formula  symmetry  system  expt.  theory  remark  result
monoclinic Al2In3Sc3N8  P2/m, #10  -3% [010] uniaxial strain  -  PET-OMAD-S (machine-learned potential)  -  energy relative to the unstrained cell 10.83 meV/atom; uniaxial stress, positive in tension -10.82 GPa
orthorhombic AlAgTa  Imma, #74  -  -  MACE-MPA-0 (machine-learned potential)  -  formation energy 0.0 eV per atom
orthorhombic AlCu  Pnma, #62  lattice fixed to that of AuAl  -  PBEsol  -  lowest optical phonon at the zone centre (negative if imaginary) 47.08 cm⁻¹
WSSe  P-3m1  -2.4% biaxial strain in the (0001) plane, other dimensions held  WSSe (alloy, P63/mmc): optical gap = 1.77 eV (1 layer, micro-photoluminescence peak)  MVS  -  calculated smallest direct gap 2.161 eV
Zn2SiO4-III  Pnma  +3% shear strain between [001] and [010]  -  PBEsol  -  lowest optical phonon at the zone centre (negative if imaginary) 65.76 cm⁻¹
orthorhombic SnSrBaGe  Amm2, #38  -  -  PET-OMat-S (machine-learned potential)  -  volume 35 Å³ per atom
triclinic GaKGeSeS3  P1, #1  -  -  SevenNet-l3i5 (machine-learned potential)  -  lowest optical phonon at the zone centre (negative if imaginary) 48.25 cm⁻¹
monoclinic HgAg2GeS3Te  Cm, #8  -1.5% biaxial strain parallel to (001)  -  SevenNet-0 (machine-learned potential)  -  volume 26 Å³ per atom
rhombohedral CaNa2GeCl6  R3, #146  P = 1 GPa  -  PBEsol  -  lowest optical phonon at the zone centre (negative if imaginary) 75.89 cm⁻¹; mean electronic relative permittivity 3.381; long-wavelength refractive index (mean over directions) 1.839; birefringence (extraordinary less ordinary index) 0.005
Pd  Fm-3m  -  C44 = 71.2 GPa (single crystal), Poisson's ratio = 0.3893 (cubic, 298 K), longitudinal speed of sound = 4540 m/s (fcc, 293 K), transverse speed of sound = 1900 m/s (fcc), Debye temperature = 274 K (compiled low-temperature limit)  PBEsol  -  elastic constant C44 77.62 GPa; Poisson's ratio (Hill average) 0.379; longitudinal speed of sound in a polycrystal 4.774 km/s; transverse speed of sound in a polycrystal 2.108 km/s; elastic Debye temperature 290.3 K
monoclinic Al2InSc2N5  C2/m, #12  -  -  SCAN+rVV10  -  calculated band gap 2.2 eV
tetragonal ordered BaSe0.75Te0.25  I4/mmm, #139  -  -  r2SCAN  doubtful  mean electron effective mass 0.41 electron masses